orthorhombic Zn₃WN₄ [Pmc2₁, #26]
functional: MACE-MPA-0 (machine-learned potential)
compression modulus: 99 GPa

orthorhombic Ni₂GeSi [Pmc2₁, #26]
functional: SevenNet-0 (machine-learned potential)
compression modulus: 148 GPa

tetragonal Sr₂RuSnO₆ [P4/mmm, #123]
functional: MACE-MPA-0 (machine-learned potential)
compression modulus: 152 GPa

KYHf2O6 [P4/mmm]
functional: MACE-MPA-0 (machine-learned potential)
compression modulus: 167 GPa

trigonal GaAlAsSb [P3m1, #156]
functional: DFT-PBEsol
compression modulus: 61 GPa

monoclinic Y₂GeSiO₇ [Cm, #8]
functional: DFT-PBEsol
compression modulus: 134 GPa

cubic Mg₃Ag₂Te₄ [P4̄3m, #215]
functional: LAK
compression modulus: 37 GPa

Li4PH [I41/a]
functional: PBE+D3
compression modulus: 34 GPa

tetragonal WO₃ [P4/nmm, #129]
functional: DFT-PBEsol
compression modulus: 187 GPa
lab value: WO3 (P21/c): bulk modulus = 27 GPa

LiBSiSe4 [I-4]
functional: DFT-PBEsol
compression modulus: 38 GPa

rhombohedral HgZnTe₂ [R3m, #160], at the lattice parameters of CdZnTe₂
functional: PET-MAD-S 1.6 (machine-learned potential)
compression modulus: 43 GPa

tetragonal ScPO₄ [I4̄, #82]
functional: PBE+D3(BJ)-ATM
compression modulus: 8 GPa

rock-salt GeSe [Fm-3m]
functional: PET-OMat-S (machine-learned potential)
compression modulus: 48 GPa
lab value: GeSe (Pnma): bulk modulus = 37.9 GPa

Ga3PAs2 [P3m1]
functional: PET-MAD-S 1.6 (machine-learned potential)
compression modulus: 67 GPa

ScInAlN3 [C2/c]
functional: PET-OMAD-S (machine-learned potential)
compression modulus: 195 GPa

SnCdSeTe [P4/nmm]
functional: DFT (LDA)
compression modulus: 60 GPa

tetragonal PtIn₂ [I4/mcm, #140], at the lattice parameters of PtTl₂
functional: DFT-PBE
compression modulus: 46 GPa

rhombohedral Mn₆TeSe₅ [R32, #155]
functional: MACE-MPA-0 (machine-learned potential)
compression modulus: 52 GPa

trigonal Cd₂AsCl [P3m1, #156]
functional: PBEsol+D3(BJ)
remark: doubtful: it relaxed to a cell whose proportions differ from the given one's by over 8%
compression modulus: 27 GPa

rhombohedral LiAlSe₂ [R3̄m, #166]
functional: optB88-vdW
compression modulus: 51 GPa

tetragonal CSi₇ [P4̄m2, #115]
functional: DFT-r2SCAN
compression modulus: 111 GPa

B2 ScPt [Pm3̄m, #221]
functional: DFT-r2SCAN
compression modulus: 150 GPa

MgAlSe2I [P2/m]
functional: PET-MAD-S 1.6 (machine-learned potential)
compression modulus: 34 GPa

rock-salt HfC [Fm3̄m, #225]
functional: DFT-r2SCAN
compression modulus: 253 GPa
lab value: bulk modulus = 242 GPa (room-temperature experiment of Brown et al. 1966)